Calculated properties

In the lab, unstrained Bi2Te2S (R-3m) shows a band gap of 0.22 eV (polycrystal, from the Seebeck coefficient against temperature). When tetradymite (Bi₂Te₂S) (R-3m, #166) (+3.38% shear strain between [1-100] and [0001]) is calculated with rVV10 (remark: doubtful: the gap is so narrow that the bands may be crossed or inverted), the calculated direct band gap is 0.132 eV.